Simulation summary

## HfGeO4 in Cmmm
PBE results
CBM effective mass: 0.34 mₑ

## NaCl-type NaBr
LDA results
CBM effective mass: 0.30 mₑ

## B3 BeSe, -0.75% biaxial strain parallel to (001)
PBEsol results
CBM effective mass: 0.34 mₑ

## AlBPSb in P3m1
LDA results
CBM effective mass: 0.26 mₑ

## zinc-blende CdSe in F-43m, +0.5% biaxial strain in the (001) plane
PBE results
CBM effective mass: 0.06 mₑ
measured: CdSe (F-43m): electron mass 0.119 m_e (film, doped, 10.5 nm, 4.2 K, cyclotron resonance)

## MgCN2 in R-3m, +2.4% biaxial strain in the (0001) plane
PBE results
CBM effective mass: 0.92 mₑ

## InAl2BN4 in P-42m, under uniaxial strain of +2% in the [001] direction
GLLB-SC results
CBM effective mass: 0.28 mₑ

## zinc-blende InP, under uniaxial strain of +2.4% in the [110] direction
PBE+D3 results
CBM effective mass: 0.05 mₑ
measured: unstrained InP (F-43m): electron mass 0.079 m_e (298 K, density-of-states)